compound	space group	system	functional	result	observed
Ga₂NP	R3m	-	DFT-PBE	lattice constant a 3.561 Å; lattice constant c 17.66 Å; density 4.737 g/cm³; mean distance to the nearest neighbour 2.089 Å; shortest distance from P to its first shell of neighbours 2.276 Å; longest distance from P to its first shell of neighbours 2.371 Å	-
cubic ZrO2	Fm-3m	at 6 GPa	DFT-PBE	lattice constant a 5.061 Å; density 6.312 g/cm³; mean distance to the nearest neighbour 2.192 Å; shortest distance from Zr to its first shell of neighbours 2.192 Å; longest distance from Zr to its first shell of neighbours 2.192 Å; change in volume -2.369 %	ZrO2 (cubic fluorite, Fm-3m) at ambient pressure: a = 5.09 Å (extrapolated to 0 K); ZrO2 (cubic, Fm-3m) at ambient pressure: density = 5.9 g/cm³ (stabilised with CaO)
In₇GaTeSe₇	P3m1	-	PBE+D3(BJ)	lattice constant a 4.040 Å; lattice constant c 33.23 Å; density 5.492 g/cm³; mean distance to the nearest neighbour 2.663 Å; shortest distance from Ga to its first shell of neighbours 2.562 Å; longest distance from Ga to its first shell of neighbours 2.630 Å	-
WMo₆C₇ (tungsten molybdenum carbide)	Cm	-	DFT-PBE	lattice constant a 7.590 Å; lattice constant b 2.917 Å; lattice constant c 13.21 Å; density 9.587 g/cm³; mean distance to the nearest neighbour 2.198 Å; β of the conventional cell 91.78 °	-
Na₄AuBiS₄ (sodium gold bismuth sulfide)	C2/m	-	DFT-PBEsol	lattice constant a 13.93 Å; lattice constant b 3.868 Å; lattice constant c 11.14 Å; density 4.340 g/cm³; mean distance to the nearest neighbour 2.666 Å; β of the conventional cell 127.0 °	-
orthorhombic PtSi	Pnma	+0.5% uniaxial strain along [100]	DFT-PBEsol	lattice constant a 5.613 Å; lattice constant b 3.601 Å; lattice constant c 5.906 Å; density 12.42 g/cm³; mean distance to the nearest neighbour 2.425 Å; shortest distance from Si to its first shell of neighbours 2.425 Å	PtSi (Pnma): a = 5.577, b = 3.587, c = 5.916 Å (diffraction, on the paper's own axes); unstrained PtSi (Pnma): density = 12.4 g/cm³ (300 K)
WMo2N3	C2/m	+2% biaxial strain in the (001) plane	DFT-PBEsol	lattice constant a 15.02 Å; lattice constant b 2.885 Å; lattice constant c 5.614 Å; density 11.41 g/cm³; mean distance to the nearest neighbour 2.169 Å; shortest distance from W to its first shell of neighbours 2.161 Å	-
In₂Ga₂Se₃Te	P3m1	-	r2SCAN+D3(BJ)	lattice constant a 3.964 Å; lattice constant c 33.44 Å; density 5.354 g/cm³; mean distance to the nearest neighbour 2.584 Å; shortest distance from Ga to its first shell of neighbours 2.439 Å; longest distance from Ga to its first shell of neighbours 2.636 Å	-
NbTi3Si2Ge2	Pmmm	+1% uniaxial strain along [001]	DFT-r2SCAN	lattice constant a 3.616 Å; lattice constant b 4.568 Å; lattice constant c 7.556 Å; density 5.828 g/cm³; mean distance to the nearest neighbour 2.608 Å; shortest distance from Ti to its first shell of neighbours 2.592 Å	-
α-Sr₃P₂O₈	R3̄m	-	DFT-r2SCAN	lattice constant a 5.394 Å; lattice constant c 19.82 Å; density 4.517 g/cm³; mean distance to the nearest neighbour 1.758 Å; shortest distance from Sr to its first shell of neighbours 2.441 Å; longest distance from Sr to its first shell of neighbours 2.752 Å	a = 5.389, c = 19.79 Å (rhombohedral, hexagonal axes), density = 4.53 g/cm³ (trigonal)
ScGe₂NbO₈	I4̄	-	DFT-PBEsol	lattice constant a 4.793 Å; lattice constant c 10.41 Å; density 5.710 g/cm³; mean distance to the nearest neighbour 1.830 Å; shortest distance from Nb to its first shell of neighbours 2.024 Å; longest distance from Nb to its first shell of neighbours 2.198 Å	-
TiTaCo₃Al₃ intermetallic	Pmm2	at 4.5 GPa	DFT-PBEsol	lattice constant a 3.592 Å; lattice constant b 3.770 Å; lattice constant c 7.635 Å; density 7.815 g/cm³; mean distance to the nearest neighbour 2.538 Å; shortest distance from Ta to its first shell of neighbours 2.613 Å	-
GdPt₂AgZn₂ intermetallic	Imm2	(001) in-plane biaxial strain of +1.2%	DFT-PBE	lattice constant a 5.324 Å; lattice constant b 5.632 Å; lattice constant c 7.143 Å; density 12.19 g/cm³; mean distance to the nearest neighbour 2.712 Å; shortest distance from Zn to its first shell of neighbours 2.610 Å	-
CsCdF2I	Pmmm	+1% biaxial strain in the (001) plane	DFT-PBE	lattice constant a 4.134 Å; lattice constant b 4.477 Å; lattice constant c 15.16 Å; density 4.856 g/cm³; mean distance to the nearest neighbour 2.674 Å; shortest distance from F to its first shell of neighbours 2.294 Å	-
Cs₃Rb₂Br₂I₃	I4/mmm	+1.6% uniaxial deformation along [001]	DFT-PBEsol	lattice constant a 5.185 Å; lattice constant c 37.30 Å; density 3.676 g/cm³; mean distance to the nearest neighbour 3.622 Å; shortest distance from Rb to its first shell of neighbours 3.566 Å; longest distance from Rb to its first shell of neighbours 3.864 Å	-
Hf₃Ti₃C₄ (hafnium titanium carbide)	P3m1	at 8 GPa	DFT-r2SCAN	lattice constant a 3.141 Å; lattice constant c 15.44 Å; density 9.154 g/cm³; mean distance to the nearest neighbour 2.140 Å; shortest distance from Hf to its first shell of neighbours 2.170 Å; longest distance from Hf to its first shell of neighbours 2.299 Å	-